tetragonal SrPbP (#129), at 1.5 GPa by DFT-PBEsol (remark: without LO-TO splitting) → ω_max(Γ) 326 cm^-1
monoclinic SnMoSe₄ (#8) by rVV10 (remark: without LO-TO splitting) → ω_max(Γ) 244 cm^-1
NaSrInF6 (P312), at 7.5 GPa by DFT (r2SCAN) (remark: without LO-TO splitting) → ω_max(Γ) 541 cm^-1
monoclinic CdSbO₂F (#11), +1% (100) biaxial strain by HSE06+D3(BJ) (remark: without LO-TO splitting) → ω_max(Γ) 686 cm^-1
Cu3Au-type Pd₃Sn, +1.2% (001) biaxial strain by PET-OMat-S (machine-learned potential) (remark: without LO-TO splitting) → ω_max(Γ) 188 cm^-1
tetragonal diplatinum silicide, +2.4% (100) biaxial strain, out-of-plane dimension fixed by HSE12 (remark: without LO-TO splitting) → ω_max(Γ) 296 cm^-1
tetragonal TiRh₂Li (#123) by hybrid DFT (HSE06) (remark: without LO-TO splitting) → ω_max(Γ) 487 cm^-1
rhombohedral PdNiF₆ (#148), strained +2.25% in shear between [0001] and [112̄0] by MACE-MPA-0 (machine-learned potential) (remark: without LO-TO splitting) → ω_max(Γ) 543 cm^-1
B8 barium oxide, under uniaxial strain of +2.4% in the [11̄00] direction, other dimensions fixed by SG4 (remark: without LO-TO splitting) → ω_max(Γ) 415 cm^-1; vs measured: unstrained BaO (Fm-3m): highest zone-centre phonon 146 cm⁻¹ (infrared TO mode)
trigonal Mg₅ZnTe₆ (#162), uniaxial [0001] strain of +2% by DFT (r2SCAN) (remark: without LO-TO splitting) → ω_max(Γ) 284 cm^-1
Zr4Zn3In (P4/mmm) by hybrid DFT (HSE06) (remark: without LO-TO splitting) → ω_max(Γ) 250 cm^-1
SrTiF6 (R-3m), -1.5% biaxial strain in the (0001) plane by DFT (r2SCAN) (remark: without LO-TO splitting) → ω_max(Γ) 643 cm^-1
orthorhombic VMnIrNi (#47), uniaxial [100] strain of -1% by DFT-PBEsol (remark: doubtful; without LO-TO splitting) → ω_max(Γ) 269 cm^-1
Sc2InGaN4 (R3m) by DFT (r2SCAN) (remark: without LO-TO splitting) → ω_max(Γ) 655 cm^-1
monoclinic TlSbF₄ (#5), +1% (001) biaxial strain by MACE-MPA-0 (machine-learned potential) (remark: without LO-TO splitting) → ω_max(Γ) 491 cm^-1
SiGe (I212121) by DFT (r2SCAN) (remark: without LO-TO splitting) → ω_max(Γ) 480 cm^-1; vs measured: Si0.5Ge0.5 (diamond-type random alloy, Fd-3m): highest zone-centre phonon 490 cm⁻¹ (film, 300 K, Raman scattering)